First-principles data

compound, space group, case, experimental value, functional, remark, result
trigonal ScAl₅N₆, "P3m1, No. 156", -, -, PET-OMat-S (machine-learned potential), -, volume 11.3 Å³/atom
fergusonite LuTaO₄, "C2/c, No. 15", -, LuTaO4 (phase not stated): density 9.75 g/cm³, GGA-PBE, -, density ρ 9.700 g/cm³; mean distance to the closest neighbouring atom 1.968 Å; a-axis lattice constant 6.939 Å; unit-cell parameter b 10.88 Å; unit cell dimension c 5.050 Å; conventional unit-cell parameter β 131.1 deg
monoclinic Hf₂ZrTiS₈, "P2/m, No. 10", -, -, PBE+D3(BJ), doubtful, conduction-band effective mass 0.64 m_e
CdZnS2, P3m1, -, -, PBE0@PBE, -, calculated band gap E_g 2.91 eV
rhombohedral Sb₂Se₂Te, "R3̄m, No. 166", (0001) in-plane biaxial strain of +2%, -, PBE+D4, -, lowest Γ-point phonon frequency excluding acoustic modes (imaginary reported as negative) 59.78 cm-1
Co4InGa, P-6m2, -, -, GGA-PBE, -, total magnetic moment per atom 0.64 μB per atom
trigonal YSc₂N₃, "P3̄m1, No. 164", -, -, GGA-PBEsol, -, N(E) within ~0.2 eV of E_F 0.029 states/eV per atom
orthorhombic ZnGeN₂, "Pna2₁, No. 33", (010) in-plane biaxial strain of -2.4%, "ZnGeN2 (Pna21): a = 5.45 Å (powder, neutron diffraction, on the paper's own axes)", GGA-PBE, -, a-axis lattice constant 5.378 Å; unit-cell parameter b 6.611 Å; unit cell dimension c 5.123 Å; density ρ 6.054 g/cm³; mean distance to the closest neighbouring atom 1.904 Å; shortest bond length from N to its first coordination sphere 1.861 Å